AuSn2 (space group Fm-3m) by rev-vdW-DF2 -> volume 26.7 Å³/atom; vs lab value: AuSn2 (Pbca): volume 23.88 Å³/atom (diffraction)